{"formula": "monoclinic Zn2InAl3O8", "sg": "Cm", "case": "+1% [100] uniaxial strain", "xc": "PBEsol+D3(BJ)", "volume [Å³/atom]": 10.4}
{"formula": "orthorhombic Ga3AlSb2As2", "sg": "Pmm2", "case": "+1% isotropic strain within the (100) plane", "xc": "r²SCAN", "longest distance from Al to its first shell of neighbours [Å]": 2.651, "strain normal to the (100) plane [%]": -0.528}
{"formula": "VFe2Sn", "sg": "Fm-3m", "xc": "GGA-PBEsol", "remark": "not the ground state", "largest spin moment on one atom [μB]": 0.583}
{"formula": "monoclinic GeSi5C5Sn", "sg": "Pm", "case": "+1% isotropic strain within the (001) plane", "xc": "PET-MAD-S 1.6 (machine-learned potential)", "volume [Å³/atom]": 12.7}
{"formula": "tetragonal AlGaB2N4", "sg": "P-42m", "xc": "MACE-MPA-0 (machine-learned potential)", "bulk modulus [GPa]": 230}
{"formula": "CdZn3F8", "sg": "C2/m", "xc": "revPBE+D3(BJ)", "mean electron effective mass [m_e]": 0.44}
{"formula": "tetragonal CuIn3", "sg": "I4/mmm", "case": "in the unit cell of AgIn3", "xc": "optB88-vdW", "density of states within about 0.2 eV of the Fermi level [states/eV per atom]": 0.446, "mean Fermi velocity [10⁵ m/s]": 12.32}
{"formula": "tetragonal hafnium zirconate (HfZrO4)", "sg": "I-4m2", "xc": "GGA-PBE", "static dielectric constant": 15.0, "observed": "Hf0.5Zr0.5O2 (alloy, Pca21): static permittivity = 36 (10 nm film, 1 kHz, zero bias, oxygen-rich (10 s ozone dose), ferroelectric, small-signal capacitance)"}
{"formula": "monoclinic SnSi3O8", "sg": "C2/m", "case": "-3% isotropic strain within the (010) plane", "xc": "revPBE", "computed band gap [eV]": 3.66}
{"formula": "hexagonal HfTiN2", "sg": "P-6m2", "xc": "PW91", "remark": "doubtful", "mean Fermi velocity [10⁵ m/s]": 4.017}
{"formula": "tetragonal Hf3ZrO8", "sg": "I-42m", "xc": "GGA-PBE", "volume [Å³/atom]": 11.3}
{"formula": "monoclinic Ru2GeSi", "sg": "P21", "case": "+0.75% [010] uniaxial strain", "xc": "r²SCAN", "energy relative to the unstrained cell [meV/atom]": 0.429, "uniaxial stress, positive in tension [GPa]": 1.306}
{"formula": "In2AuAlSb4", "sg": "P-4m2", "xc": "revTPSS", "computed band gap [eV]": 0.00}
{"formula": "Ga2SeS", "case": "nanosheet, ε_biax = +1% in plane", "xc": "r²SCAN", "electron affinity [eV]": 3.94}
{"formula": "CuSiO3", "sg": "Imm2", "xc": "GGA-PBEsol", "net magnetic moment [μB/atom]": 0.18}
{"formula": "monoclinic Cd3Hg2S2Te3", "sg": "Cm", "case": "-3% isotropic strain within the (001) plane", "xc": "LDA", "lattice constant a [Å]": 22.01, "lattice constant b [Å]": 4.226, "lattice constant c [Å]": 6.374, "density [g/cm³]": 6.894, "mean distance to the nearest neighbour [Å]": 2.595, "shortest distance from Hg to its first shell of neighbours [Å]": 2.531}
{"formula": "RbAu", "sg": "Pm-3m", "xc": "GGA-PBE", "volume [Å³/atom]": 37.0, "observed": "volume = 34.64 Å³/atom (diffraction)"}
{"formula": "InAsAl2N4", "sg": "P-42m", "xc": "HSE06", "computed band gap [eV]": 0.00}
{"formula": "cubic Ca2AuN", "sg": "Fm-3m", "case": "P = 7.5 GPa", "xc": "r²SCAN", "hole mass (harmonic mean over directions) [m_e]": 0.241}
{"formula": "rhombohedral LiFeHf2O6", "sg": "R3", "xc": "PET-OMat-S (machine-learned potential)", "bulk modulus [GPa]": 135}
{"formula": "monoclinic Zr4GeAs7", "sg": "Pm", "xc": "GGA-PBEsol", "volume [Å³/atom]": 18.6}
{"formula": "monoclinic MgZnO2", "sg": "Pm", "case": "-1% isotropic strain within the (010) plane", "xc": "GGA-PBE", "volume [Å³/atom]": 12.3}
{"formula": "zinc-blende tin monocarbide", "sg": "F-43m", "xc": "GGA-PBE", "computed smallest direct gap [eV]": 0.800}
{"formula": "MnZn4S5", "sg": "P3m1", "xc": "PBE0", "net magnetic moment [μB/atom]": 0.50}